{"formula": "SrAg2", "sg": "Imma", "case": "(110) surface, 8.2 Å film", "xc": "AM05", "density of states N(E) averaged over approximately E_F ± 0.2 eV [states/eV per atom]": 0.470}
{"formula": "alpha-Si3N4", "observed": "optical gap = 5.6 eV (powder, diffuse reflectance edge)", "xc": "TPSS", "calculated width of the largest electronic gap close to E_F [eV]": 4.834, "calculated electronic gap between occupied and empty levels [eV]": 4.834}
{"formula": "Li2Na2TeSe", "sg": "R3m", "case": "(11-20) surface plane, film 4.7 angstroms in thickness", "xc": "HSE06@PBE", "calculated band gap [eV]": 3.06}
{"formula": "heazlewoodite (Ni3S2)", "case": "Cl incorporated on the S sublattice (Cl_S), -3% equibiaxial strain parallel to (0001), Cl doping level 25%", "xc": "DFT (PBE)", "lattice parameter along the a axis [Å]": 5.551, "c-axis lattice parameter [Å]": 7.491, "mean distance between the dopant and its 6 nearest neighbours [Å]": 2.341, "change in cell volume per atom [%]": 2.437}
{"formula": "TiZrHfN3", "sg": "P3m1", "xc": "DFT (PBE)", "lattice parameter along the a axis [Å]": 3.169, "c-axis lattice parameter [Å]": 7.711}
{"formula": "HfSeTe", "sg": "P3m1", "case": "sheet, 3 layers", "xc": "DFT (r2SCAN)", "density of states N(E) averaged over approximately E_F ± 0.2 eV [states/eV per atom]": 0.138}
{"formula": "Mo4S5Se3", "sg": "P3m1", "case": "neutral S vacancy (V_S) (site 5 of 5), 36-atom cell, μ_i = μ_i(pure element)", "xc": "PET-OMat-S (machine-learned potential)", "remark": "doubtful: it includes the strain energy of another functional's geometry", "defect formation enthalpy ΔH_f [eV]": 2.95}
{"formula": "TiWN", "sg": "P3m1", "xc": "PET-MAD-S 1.6 (machine-learned potential)", "remark": "without LO-TO splitting", "highest optical phonon frequency at Γ [cm-1]": 565}
{"formula": "WMoO2S2", "sg": "P-6m2", "case": "In substituting for Mo, under -1% of biaxial strain in the (0001) plane (on the ordered crystal's own axes), 1 in 4", "xc": "DFT (r2SCAN)", "remark": "doubtful", "density of states N(E) averaged over approximately E_F ± 0.4 eV [states/eV per atom]": 0.253}
{"formula": "FeCo", "sg": "P2_1/m", "xc": "DFT (PBE)", "min. internuclear distance [Å]": 2.431}
{"formula": "ReMo3S8", "sg": "Pmm2", "case": "Br incorporated on the S sublattice (Br_S) (site 1 of 4), dopant: Br, 12.5%", "xc": "PBE+D3(BJ)", "density of states N(E) averaged over approximately E_F ± 0.4 eV [states/eV per atom]": 0.447}
{"formula": "MoTi2Si6", "sg": "C222", "case": "(001) surface plane, film 12.9 angstroms in thickness", "xc": "DFT (r2SCAN)", "density of states N(E) averaged over approximately E_F ± 0.2 eV [states/eV per atom]": 0.577}
{"formula": "Sn3SeS5", "sg": "R3", "case": "sheet, 1 layer", "xc": "DFT-LDA", "remark": "doubtful", "ionisation energy [eV]": 6.73}
{"formula": "Ti2SiGe", "sg": "P-6m2", "xc": "DFT (PBEsol)", "lattice parameter along the a axis [Å]": 3.477, "c-axis lattice parameter [Å]": 6.465}
{"formula": "ScInSi2O7", "sg": "C2", "case": "N substituting for O (site 3 of 4), 4.76% N", "xc": "DFT (PBEsol)", "net μ_spin per cell [μB]": 1, "maximum local spin moment [μB]": 0.501}
{"formula": "cubic CaF2", "case": "neutral F vacancy (V_F), 24 atoms/cell", "observed": "undoped CaF2 (Fm-3m): band gap = 12.0 eV", "xc": "HSE06@PBE", "calculated width of the largest electronic gap close to E_F [eV]": 6.818, "calculated electronic gap between occupied and empty levels [eV]": 1.423, "net μ_spin per cell [μB]": 1, "maximum local spin moment [μB]": 0.028}